First-principles data

Compound; Method; Volume [Å³/atom]; lab value
3R-zirconium dichloride; r2SCAN; 22.8; volume 21.33 Å³/atom (diffraction)